Computed values

| Compound | Space group | Theory | Theoretical band gap [eV] | experiment |
|---|---|---|---|---|
| ordered In0.25Ga0.75N | I-42m, tetragonal | DD-r2SCANH with spin-orbit coupling | 2.45 | In0.25Ga0.75N (alloy, P63mc): band gap 2.55 eV (film, 105 nm, 295 K, optical transmission) |